Computed values

Crystal  Symmetry  Case  experiment  Theory  V/N [Å3/atom]
trigonal Sc$_3$Ni$_2$Pt  P-3m1, #164  -  -  DFT (PBEsol)  16.0
hexagonal Ti$_2$ZnN  P6$_3$/mmc, #194  -  -  CHGNet 0.3.0 (machine-learned potential)  13.2
hexagonal Na$_2$ZrF$_6$  P-62m, #189  -  Na2ZrF6 (P21/c): volume = 13.34 Å³/atom (diffraction)  DFT (PBEsol)  11.3
antiperovskite Sc$_3$InN  -  -2% uniaxial strain along [111]  unstrained Sc3InN (Pm-3m): volume = 17.60 Å³/atom (diffraction)  DFT-LDA  16.5
tetragonal NaLi$_3$S$_2$  P-4m2, #115  -  -  DFT (PBEsol)  17.2
cubic AlN  Fm-3m, #225  -1% biaxial strain in the (111) plane  unstrained AlN (P63mc): volume = 10.43 Å³/atom (diffraction)  MEAM (force field)  8.4
Cd3ZnS4  P-43m  -  -  DFT (r2SCAN)  23.8
rhombohedral In$_3$Al$_4$P$_7$  R3m, #160  -  -  HISS+SOC  22.3
TaRuIrRh  Pmmm  -  -  DFT (r2SCAN)  14.6
rhombohedral CdAlAsSe  R3m, #160  -3% biaxial strain in the (0001) plane  -  PET-OMat-S (machine-learned potential)  25.1
cubic CuPd$_2$In  Fm-3m, #225  -  -  HISS  15.4
CuAu-ordered GaAlAs$_2$  P-4m2, #115  -  -  mBEEF  22.7
Sr2Ca  R-3m  -  -  HISS  54.0
BaAg2Te2  I4/mmm  -  -  DFT (r2SCAN)  29.5
rhombohedral TaMo$_6$  R-3m, #166  -  -  GAM  16.0
orthorhombic Al$_4$N$_3$As  Pmm2, #25  -  -  DFT (r2SCAN)  12.6
trigonal PdAu$_2$Cu$_9$  P-3m1, #164  -  -  DFT (r2SCAN)  12.8
monoclinic Cs$_3$RbCu$_2$P$_2$  Pm, #6  -  -  DFT (PBEsol)  30.5
tetragonal TlGa$_2$AlAs$_4$  I-42m, #121  -  -  GFN1-xTB (tight binding)  25.8
orthorhombic SiGe$_7$  Pmm2, #25  -  -  DFT (PBEsol)  22.4
SnSi3  P2/m  -  -  DFT (r2SCAN)  23.5
tetragonal Sr$_5$SSe$_4$  I4/mmm, #139  at 1 GPa  -  TM  29.1
ordered Rb2Te0.5Se0.5S2  Cm, No. 8  -  -  SCAN+rVV10  31.0
monoclinic CuV$_2$Te$_4$  C2/m, #12  -  -  DFT (PBEsol)  22.1